Calculated properties

Calculations on a Sb atom occupying a S lattice site (Sb_S) in demicheleite-(Cl) (bismuth sulfide chloride) (1 in 8) with HSE06@PBE yield a calculated widest gap in the density of states around EF of 1.054 eV, a calculated energy of the lowest unoccupied state relative to the highest occupied state of 0.491 eV, a net spin magnetization integrated over the cell of 0.999 Bohr magnetons and a maximum site-projected spin moment of 0.152 Bohr magnetons. When undoped BiSCl (Pnma) is measured, the band gap is 1.89 eV (experimental value quoted from Springer Materials).
Calculations on an Al atom occupying a Sn lattice site (Al_Sn) in α-stannous oxide (P4/nmm, tetragonal) (1 in 16) with LDA (remark: doubtful: it includes the strain energy of another functional's geometry) yield a substitution energy of -1.61 eV.